First-principles data

CsLaP4O12 in P21; DFT (r2SCAN); cell volume per atom: 16.5 Å³ per atom [measured: volume = 16.23 Å³/atom (293 K, diffraction)]
AuSbBr4 in C2; DFT (r2SCAN); cell volume per atom: 35.6 Å³ per atom
NO3PZr in No. 46; r2SCAN+D4; cell volume per atom: 10.8 Å³ per atom
As3CsZn4 in No. 215; DFT (r2SCAN); cell volume per atom: 26.4 Å³ per atom [measured: As3CsZn4 (P4/mmm): volume = 23.08 Å³/atom (200 K, diffraction)]
CeNi2 in No. 227; DFT (r2SCAN); cell volume per atom: 15.1 Å³ per atom [measured: volume = 15.71 Å³/atom (diffraction)]
Ag3RbSeTe in No. 12; r2SCAN+rVV10; cell volume per atom: 26.4 Å³ per atom
AsGe2TeTi2 in No. 99; DFT (r2SCAN); cell volume per atom: 17.9 Å³ per atom
γ-GeSe4Sr2; DFT (r2SCAN); cell volume per atom: 29.4 Å³ per atom [measured: volume = 28.70 Å³/atom (diffraction)]
InPSZn in No. 113; hybrid DFT (HSE06); cell volume per atom: 22.8 Å³ per atom
F3Rb in No. 72; r2SCAN+rVV10; cell volume per atom: 17.1 Å³ per atom
BaNi2P2Pa in No. 164; DFT (r2SCAN); cell volume per atom: 19.3 Å³ per atom
MgTa2O6 in P42/mnm; DFT (r2SCAN); cell volume per atom: 11.4 Å³ per atom [measured: volume = 11.38 Å³/atom (diffraction)]
AgGeI3 in No. 182; r2SCAN+rVV10; cell volume per atom: 32.6 Å³ per atom
LaRhSi in No. 129; DFT (r2SCAN); cell volume per atom: 22.1 Å³ per atom
CuInMg in No. 194; DFT (PBEsol); cell volume per atom: 17.9 Å³ per atom
Lu5Pt3 in No. 193; DFT (r2SCAN); cell volume per atom: 22.1 Å³ per atom
HfNbP in No. 62, spin polarization neglected; DFT (r2SCAN); cell volume per atom: 16.7 Å³ per atom
AsAuY in No. 194; DFT (r2SCAN); cell volume per atom: 21.8 Å³ per atom
PbBi2S4 in R-3m; DFT (r2SCAN); cell volume per atom: 27.2 Å³ per atom [measured: PbBi2S4 (Pnma): volume = 24.86 Å³/atom (diffraction)]
BiLaO2Se in No. 63; r2SCAN+rVV10; cell volume per atom: 19.2 Å³ per atom
Bi2Br3ClSb2 in No. 6; r2SCAN+D4; cell volume per atom: 34.0 Å³ per atom
GePtZn in No. 131; DFT (r2SCAN); cell volume per atom: 17.3 Å³ per atom
RhI2Cl in Cmc21; r2SCAN+rVV10; cell volume per atom: 29.7 Å³ per atom
Ca2GaLi in No. 225; DFT (r2SCAN); cell volume per atom: 26.1 Å³ per atom
LaN2Zr in No. 227; r2SCAN+rVV10; cell volume per atom: 14.6 Å³ per atom
FSnY in No. 129; DFT (PBEsol); cell volume per atom: 21.4 Å³ per atom
OTeTh in No. 129; r2SCAN+rVV10; cell volume per atom: 21.7 Å³ per atom [measured: volume = 21.27 Å³/atom (100 K, diffraction)]
Cu3S2 in No. 224; DFT (r2SCAN); cell volume per atom: 15.6 Å³ per atom
Ag2CaPo4Sn in No. 121; r2SCAN+rVV10; cell volume per atom: 38.3 Å³ per atom
Br12Ca7Hg5O6 in No. 6; DFT (r2SCAN); cell volume per atom: 25.4 Å³ per atom
HfTe3 in P21/m; rev-vdW-DF2; cell volume per atom: 28.8 Å³ per atom
K2NaAlH6 in Fm-3m; hybrid DFT (HSE06); cell volume per atom: 13.2 Å³ per atom